Computed values

formula & space group & system & method & remark & result & expt. \\
\hline
C40 TaSi2 & P6422 & - & PBE & - & density of electronic states g(E) within roughly 0.2 eV on either side of the Fermi level 0.367 states/eV per atom & - \\
chalcopyrite MgSiN2 & I-42d & (110) surface, 4.9 Å film & PBEsol & - & theoretical band-gap energy 2.0 eV & bulk MgSiN2 (wurtzite-type superstructure, orthorhombic, Pna21): band gap 5.6 eV (powder, X-ray absorption and emission spectroscopy) \\
BaSrTi2O6 & No. 160 & - & PBEsol & - & one-third of the trace of the high-frequency dielectric tensor 6.174; direction-averaged n(0) 2.485; optical birefringence (extraordinary minus ordinary) -0.051 & Ba0.5Sr0.5TiO3 (alloy, Pm-3m): electronic permittivity 5.72 (298 K, square of refractive index, film deposited at 40% OMR, refractive index squared), refractive index 2.37 (film, at 600 nm, 298 K) \\
BaEuTi2O6 & No. 121 & - & LDA & doubtful & density of electronic states g(E) within roughly 0.4 eV on either side of the Fermi level 0.591 states/eV per atom; degree of spin polarisation around E_F 66.57 % & - \\
B2 MgAu & - & neutral vacancy on the magnesium sublattice (VMg), 32-atom supercell, Mg-rich conditions & revPBE & - & E_form 2.0 eV & - \\
S & No. 154 & - & GW (G₀W₀@PBE) & - & theoretical band-gap energy 2.9 eV & S (native sulfur, Fddd): band gap 2.6 eV (approximate) \\
Cu5NiO8 & No. 166 & - & SevenNet-0 (machine-learned potential) & - & Voigt–Reuss–Hill shear modulus 21.01 GPa; Hill-averaged Young's modulus 60.08 GPa; highest zone-center phonon frequency of the computed cell 521.3 cm⁻¹; enthalpy of mixing ΔH_mix from the Fd-3m end members Ni3O4 and Cu3O4 -12.44 meV per atom; VRH Poisson's ratio 0.430; longitudinal wave speed c_L in a polycrystal 5.412 km s⁻¹ & - \\
Sc4SeTe5 & No. 8 & 2D form, 2L & LDA & - & E_vac − E_VBM 5.6 eV & - \\